Calculated properties

With r2SCAN, we obtain for HfTi₃Si₄ in Pmmm, no. 47 a cell parameter a of 3.694 Å, a unit cell dimension b of 3.832 Å, a unit cell dimension c of 8.570 Å, a theoretical density of 5.946 g/cc, a ⟨dNN⟩ of 2.661 Å and a minimum first-shell distance around Hf of 2.661 Å.

Calculations on PbSnCdSe₃ in I4mm, no. 107 (at 2 GPa) with PBEsol yield a cell parameter a of 4.160 Å, a unit cell dimension c of 17.38 Å, a theoretical density of 7.458 g/cc, a ⟨dNN⟩ of 2.787 Å, a minimum first-shell distance around Cd of 2.734 Å and a longest Cd–neighbour distance in the first coordination sphere of 2.942 Å.

Calculations on Ge₅Si₃ in P3m1, no. 156 with PBEsol yield a cell parameter a of 3.932 Å, a unit cell dimension c of 12.89 Å, a theoretical density of 4.304 g/cc and a ⟨dNN⟩ of 2.400 Å.

Calculations on GeAs₂S₂Te₂ in R3m, no. 160 with rev-vdW-DF2 yield a cell parameter a of 3.885 Å, a unit cell dimension c of 38.18 Å, a theoretical density of 5.409 g/cc and a ⟨dNN⟩ of 2.698 Å.

Calculations on TbCoGa₂Al₂ in Cmcm, no. 63 with PBE yield a cell parameter a of 4.115 Å, a unit cell dimension b of 15.55 Å and a unit cell dimension c of 6.438 Å.

With PBE+U, we obtain for V2RhO5 in Cmcm a cell parameter a of 3.856 Å, a unit cell dimension b of 9.878 Å and a unit cell dimension c of 10.06 Å.

With PBEsol, we obtain for Ta₃NiSi₄ in Pm, no. 6 (-4.5% biaxial strain in the (001) plane) a cell parameter a of 4.676 Å, a unit cell dimension b of 3.575 Å, a unit cell dimension c of 6.954 Å, a theoretical density of 10.40 g/cc, a ⟨dNN⟩ of 2.345 Å and a minimum first-shell distance around Ni of 2.156 Å.

With PBEsol, we obtain for TiWO₅ in Pmn2₁, no. 31 a cell parameter a of 3.774 Å, a unit cell dimension b of 3.855 Å, a unit cell dimension c of 12.51 Å, a theoretical density of 5.685 g/cc, a ⟨dNN⟩ of 1.802 Å and a minimum first-shell distance around W of 1.760 Å.

Calculations on ZnTe (zinc telluride) with PBEsol yield a cell parameter a of 6.069 Å, a theoretical density of 5.735 g/cc and a ⟨dNN⟩ of 2.628 Å. In experiments on it, a = 6.106 Å (zinc blende (ZnTe-I), synchrotron powder XRD) and the density is 5.7 g/cm³ (zincblende).

Calculations on BaSrHf₂O₆ in P4/mmm, no. 123 (+3% biaxial strain in the (110) plane) with PBEsol yield a cell parameter a of 4.148 Å, a unit cell dimension c of 8.497 Å, a theoretical density of 7.710 g/cc, a ⟨dNN⟩ of 2.241 Å, a minimum first-shell distance around Ba of 2.860 Å and a longest Ba–neighbour distance in the first coordination sphere of 3.009 Å.

Calculations on rhombohedral Al4C3 in R-3m (+3% biaxial strain in the (0001) plane) with PBEsol yield a cell parameter a of 3.439 Å, a unit cell dimension c of 24.77 Å, a theoretical density of 2.827 g/cc, a ⟨dNN⟩ of 1.987 Å, a minimum first-shell distance around Al of 1.919 Å and a longest Al–neighbour distance in the first coordination sphere of 2.217 Å. Experiment gives unstrained Al4C3 (9R, R-3m) a = 3.33, c = 24.89 Å (X-ray diffraction). Experiment gives unstrained Al4C3 (hexagonal, R-3m) a density of 2.95 g/cm³ (298 K).

With LDA, we obtain for ZrWO₅ in I4mm, no. 107 (at 5 GPa) a cell parameter a of 5.254 Å, a unit cell dimension c of 9.405 Å, a theoretical density of 4.542 g/cc, a ⟨dNN⟩ of 1.846 Å, a minimum first-shell distance around Zr of 1.961 Å and a longest Zr–neighbour distance in the first coordination sphere of 1.991 Å.

With r²SCAN+D3(BJ), we obtain for CuF2 in Pbca a cell parameter a of 4.664 Å, a unit cell dimension b of 5.053 Å, a theoretical density of 5.215 g/cc, a ⟨dNN⟩ of 1.900 Å, a minimum first-shell distance around F of 1.900 Å and a longest F–neighbour distance in the first coordination sphere of 1.905 Å. In experiments on CuF2 (P21/c), the density is 4.85 g/cm³.

With LDA, we obtain for IrPt2NiSi4 in Pm (-1.5% biaxial strain in the (100) plane) a cell parameter a of 5.425 Å, a unit cell dimension b of 3.433 Å, a unit cell dimension c of 5.796 Å, a theoretical density of 11.59 g/cc, a ⟨dNN⟩ of 2.348 Å and a minimum first-shell distance around Ni of 2.312 Å.

Calculations on PbSnS₂ in Pmm2, no. 25 with PBEsol yield a cell parameter a of 4.115 Å, a unit cell dimension b of 5.827 Å, a unit cell dimension c of 4.151 Å, a theoretical density of 6.506 g/cc and a ⟨dNN⟩ of 2.840 Å. In experiments on PbSnS2 (teallite, GeS type, Pnma), the density is 6.501 g/cm³ (298 K, X-ray diffraction).

Calculations on MgZn₂In₂O₆ in R3m, no. 160 (+2.4% biaxial strain in the (0001) plane) with PBEsol yield a cell parameter a of 3.502 Å, a unit cell dimension c of 40.78 Å, a theoretical density of 5.529 g/cc, a ⟨dNN⟩ of 2.013 Å, a minimum first-shell distance around Zn of 1.939 Å and a longest Zn–neighbour distance in the first coordination sphere of 2.086 Å.

Calculations on PtNiCuAl₃ in P4mm, no. 99 with PBEsol yield a cell parameter a of 2.986 Å, a unit cell dimension c of 8.752 Å, a theoretical density of 8.478 g/cc and a ⟨dNN⟩ of 2.545 Å.

Calculations on In₃GaSe₃S in P3m1, no. 156 (at 2 GPa) with r²SCAN+D3(BJ) yield a cell parameter a of 3.861 Å, a unit cell dimension c of 16.11 Å, a theoretical density of 5.457 g/cc, a ⟨dNN⟩ of 2.547 Å, a minimum first-shell distance around Ga of 2.485 Å and a longest Ga–neighbour distance in the first coordination sphere of 2.588 Å.

With PBE, we obtain for TiSiO₄ (titanium orthosilicate) in F-43m, no. 216 a cell parameter a of 7.951 Å, a theoretical density of 1.849 g/cc and a ⟨dNN⟩ of 1.662 Å.

With r2SCAN, we obtain for Sr₂HfNbO₆ in P4/mmm, no. 123 (at 9 GPa) a cell parameter a of 4.015 Å, a unit cell dimension c of 8.044 Å, a theoretical density of 6.947 g/cc and a ⟨dNN⟩ of 2.166 Å.

With PBE, we obtain for VWN2 in R-3m (at 20 GPa) (remark: doubtful) a cell parameter a of 2.800 Å, a unit cell dimension c of 16.00 Å, a theoretical density of 12.05 g/cc, a ⟨dNN⟩ of 2.071 Å, a minimum first-shell distance around N of 2.046 Å and a longest N–neighbour distance in the first coordination sphere of 2.147 Å.

Calculations on orthorhombic nickel monogermanide with PBEsol yield a cell parameter a of 5.326 Å, a unit cell dimension b of 3.429 Å, a unit cell dimension c of 5.746 Å, a theoretical density of 8.312 g/cc, a ⟨dNN⟩ of 2.324 Å and a minimum first-shell distance around Ni of 2.324 Å. In experiments on it, a = 5.4, b = 3.45, c = 5.85 Å (powder, X-ray diffraction, on the paper's own axes).

With PBEsol, we obtain for NbVO₄ in I4₁md, no. 109 a cell parameter a of 6.625 Å, a unit cell dimension c of 5.887 Å, a theoretical density of 5.343 g/cc, a ⟨dNN⟩ of 1.948 Å, a minimum first-shell distance around V of 1.950 Å and a longest V–neighbour distance in the first coordination sphere of 2.009 Å.

Calculations on Na₂In₂GeS₆ in Cc, no. 9 (+1.5% uniaxial strain along [100]) with PBE yield a cell parameter a of 12.45 Å, a unit cell dimension b of 7.971 Å, a unit cell dimension c of 12.52 Å, a theoretical density of 3.053 g/cc, a ⟨dNN⟩ of 2.431 Å and a minimum first-shell distance around Na of 2.793 Å. In the lab, Na2In2GeS6 (Cc) shows a = 12.165, b = 7.821, c = 12.236 Å (single crystal, 293 K, single-crystal X-ray diffraction, on the paper's own axes). In the lab, unstrained Na2In2GeS6 (monoclinic, Cc) shows a density of 3.256 g/cm³ (from X-ray cell).

Calculations on WReS₄ in P2₁/m, no. 11 (at 6 GPa) with PBE+D3(BJ) yield a cell parameter a of 5.611 Å, a unit cell dimension b of 3.120 Å, a unit cell dimension c of 11.24 Å, a theoretical density of 8.495 g/cc, a ⟨dNN⟩ of 2.375 Å and an average nearest-neighbor distance at the 3-coordinate S site of 2.402 Å.

With PBE, we obtain for dhcp Pd in P63/mmc (+1% biaxial strain in the (0001) plane) a cell parameter a of 2.807 Å, a unit cell dimension c of 9.078 Å, a theoretical density of 11.41 g/cc, a ⟨dNN⟩ of 2.789 Å, a minimum first-shell distance around Pd of 2.789 Å and a longest Pd–neighbour distance in the first coordination sphere of 2.807 Å. Experiment gives unstrained Pd (Fm-3m) a density of 12 g/cm³ (at STP).

With PBE, we obtain for hexagonal lanthanum trichloride in P6₃/m, no. 176 (+3.6% biaxial strain in the (0001) plane) a cell parameter a of 7.866 Å, a unit cell dimension c of 4.245 Å, a theoretical density of 3.581 g/cc, a ⟨dNN⟩ of 2.927 Å, a minimum first-shell distance around Cl of 2.927 Å and a longest Cl–neighbour distance in the first coordination sphere of 3.547 Å. Measurements on unstrained LaCl3 (hexagonal, P63/m) find a = 7.483, c = 4.364 Å and a density of 3.79 g/cm³.

With PBEsol, we obtain for SnSi₃C₄ in P-43m, no. 215 (+1% uniaxial strain along [111]) a cell parameter a of 4.534 Å, a theoretical density of 4.472 g/cc, a ⟨dNN⟩ of 1.940 Å, a minimum first-shell distance around Sn of 2.107 Å, a longest Sn–neighbour distance in the first coordination sphere of 2.114 Å and a ⟨ε⊥⟩ of -0.130 %.

With PBEsol, we obtain for PdAu in R-3m, no. 166 a cell parameter a of 2.817 Å, a unit cell dimension c of 13.73 Å, a theoretical density of 16.02 g/cc, a ⟨dNN⟩ of 2.807 Å, a minimum first-shell distance around Au of 2.807 Å and a longest Au–neighbour distance in the first coordination sphere of 2.817 Å.

With PBEsol, we obtain for BaPb₂Zr₃O₉ in Amm2, no. 38 (+3% uniaxial strain along [100]) a cell parameter a of 12.82 Å, a unit cell dimension b of 5.839 Å, a unit cell dimension c of 5.930 Å, a theoretical density of 7.253 g/cc, a ⟨dNN⟩ of 2.151 Å and a minimum first-shell distance around Pb of 2.350 Å.

Calculations on ScGaAl₂N₄ in P-42m, no. 111 with PBEsol yield a cell parameter a of 4.511 Å, a unit cell dimension c of 4.563 Å, a theoretical density of 4.017 g/cc, a ⟨dNN⟩ of 1.938 Å, a minimum first-shell distance around Sc of 2.052 Å and a longest Sc–neighbour distance in the first coordination sphere of 2.052 Å.

Calculations on Cs₆CuAgO₂ in P-6m2, no. 187 (-1% biaxial strain in the (0001) plane) with r2SCAN yield a cell parameter a of 7.961 Å, a unit cell dimension c of 7.193 Å, a theoretical density of 4.210 g/cc, a ⟨dNN⟩ of 3.055 Å, a minimum first-shell distance around O of 2.823 Å and a longest O–neighbour distance in the first coordination sphere of 2.823 Å.